Calculated properties

chalcopyrite ZnSnAs2 (I-42d) by DFT-PBEsol => mass per unit volume 5.543 g/cm³, mean nearest-neighbour distance 2.493 angstrom, lattice parameter a 5.839 angstrom, unit cell dimension c 11.74 angstrom, Zn–neighbour distance averaged over the 4 closest atoms 2.450 angstrom; vs experimental value: density 5.53 g/cm³ (chalcopyrite, pycnometric), a = 5.851, c = 11.703 Å (experimental value quoted from earlier work)
GaGeRu<sub>6</sub> (P-6m2) by DFT-r2SCAN => mass per unit volume 11.33 g/cm³, mean nearest-neighbour distance 2.639 angstrom, lattice parameter a 5.439 angstrom, unit cell dimension c 4.283 angstrom, Ge–neighbour distance averaged over the 12 closest atoms 2.682 angstrom, Ga–neighbour distance averaged over the 12 closest atoms 2.677 angstrom
WS2O (Cmme) by DFT-r2SCAN => mass per unit volume 4.579 g/cm³, mean nearest-neighbour distance 2.058 angstrom, lattice parameter a 7.242 angstrom, b-axis lattice constant 9.134 angstrom, unit cell dimension c 5.788 angstrom, mean nearest-neighbor distance d<sub>NN</sub>(O) 1.886 angstrom
BrCl<sub>5</sub>HOs (Cm) by HSE06+D3 => mass per unit volume 3.500 g/cm³, mean nearest-neighbour distance 2.025 angstrom, lattice parameter a 6.604 angstrom, b-axis lattice constant 10.94 angstrom, unit cell dimension c 6.423 angstrom, lattice parameter β (conventional cell) 113.6 degrees
C<sub>3</sub>Hf<sub>2</sub>NbW (P-1) by DFT-r2SCAN => mass per unit volume 12.26 g/cm³, mean nearest-neighbour distance 2.163 angstrom, lattice parameter a 5.603 angstrom, b-axis lattice constant 6.314 angstrom, unit cell dimension c 6.315 angstrom, W–neighbour distance averaged over the 4 closest atoms 2.144 angstrom
Ag<sub>2</sub>InSn<sub>3</sub>Zr<sub>2</sub> (Fmmm) by DFT-r2SCAN => mass per unit volume 8.506 g/cm³, mean nearest-neighbour distance 3.042 angstrom, lattice parameter a 8.259 angstrom, b-axis lattice constant 8.936 angstrom, unit cell dimension c 9.196 angstrom, In–neighbour distance averaged over the 12 closest atoms 3.113 angstrom
Ta2MoWN2 (P4mm) by DFT-r2SCAN => mass per unit volume 14.91 g/cm³, mean nearest-neighbour distance 2.197 angstrom, mean nearest-neighbor distance d<sub>NN</sub>(Mo) 2.190 angstrom, mean nearest-neighbor distance d<sub>NN</sub>(W) 2.195 angstrom
GeSiV (P3<sub>2</sub>12) by DFT-r2SCAN => mass per unit volume 6.245 g/cm³, mean nearest-neighbour distance 2.527 angstrom, lattice parameter a 4.656 angstrom, unit cell dimension c 6.445 angstrom, Si–neighbour distance averaged over the 10 closest atoms 2.624 angstrom, Ge–neighbour distance averaged over the 10 closest atoms 2.626 angstrom
Al<sub>4</sub>EuGeRhSi (I4/mmm) by DFT-PBEsol => mass per unit volume 5.381 g/cm³, mean nearest-neighbour distance 2.552 angstrom, lattice parameter a 5.889 angstrom, unit cell dimension c 16.50 angstrom, Si–neighbour distance averaged over the 5 closest atoms 2.538 angstrom, Ge–neighbour distance averaged over the 5 closest atoms 2.573 angstrom
Mg<sub>2</sub>Se<sub>4</sub>SnZn (I-42m) by DFT-PBEsol => mass per unit volume 4.145 g/cm³, mean nearest-neighbour distance 2.537 angstrom, lattice parameter a 6.187 angstrom, unit cell dimension c 11.48 angstrom, Zn–neighbour distance averaged over the 4 closest atoms 2.448 angstrom, Mg–neighbour distance averaged over the 4 closest atoms 2.588 angstrom
Ge<sub>3</sub>Ni<sub>2</sub>SiY<sub>4</sub> (Cm) by DFT-PBEsol => mass per unit volume 6.282 g/cm³, mean nearest-neighbour distance 2.600 angstrom, lattice parameter a 10.27 angstrom, b-axis lattice constant 4.168 angstrom, unit cell dimension c 10.05 angstrom, lattice parameter β (conventional cell) 117.8 degrees
Bi<sub>2</sub>In<sub>2</sub>Pd<sub>4</sub>SbSn (Cm) by DFT-r2SCAN => mass per unit volume 9.623 g/cm³, mean nearest-neighbour distance 2.736 angstrom, lattice parameter a 13.59 angstrom, b-axis lattice constant 4.381 angstrom, unit cell dimension c 9.900 angstrom, lattice parameter β (conventional cell) 129.7 degrees
CuAg3In4Te8 (R3m) by DFT-r2SCAN => mass per unit volume 5.847 g/cm³, mean nearest-neighbour distance 2.719 angstrom, lattice parameter a 9.125 angstrom, unit cell dimension c 22.06 angstrom, Cu–neighbour distance averaged over the 4 closest atoms 2.605 angstrom, Ag–neighbour distance averaged over the 4 closest atoms 2.776 angstrom
BaH<sub>6</sub>MgSr (P3m1) by DFT-r2SCAN => mass per unit volume 3.590 g/cm³, mean nearest-neighbour distance 2.107 angstrom, lattice parameter a 5.585 angstrom, unit cell dimension c 4.371 angstrom, Ba–neighbour distance averaged over the 12 closest atoms 2.742 angstrom, Sr–neighbour distance averaged over the 12 closest atoms 2.733 angstrom
Al<sub>16</sub>HfIr<sub>2</sub>Ti<sub>3</sub> (I4mm) by DFT-r2SCAN => mass per unit volume 5.310 g/cm³, mean nearest-neighbour distance 2.658 angstrom, lattice parameter a 5.796 angstrom, unit cell dimension c 21.19 angstrom, Hf–neighbour distance averaged over the 12 closest atoms 2.875 angstrom, Ti–neighbour distance averaged over the 12 closest atoms 2.846 angstrom
molybdenum monoboride (MoB) (Pnma) by DFT-r2SCAN => mass per unit volume 8.574 g/cm³, mean nearest-neighbour distance 2.065 angstrom, lattice parameter a 5.943 angstrom, b-axis lattice constant 3.072 angstrom, unit cell dimension c 4.530 angstrom, Mo–neighbour distance averaged over the 7 closest atoms 2.359 angstrom; vs experimental value: MoB (phase not stated): density 8.665 g/cm³ (X-ray density)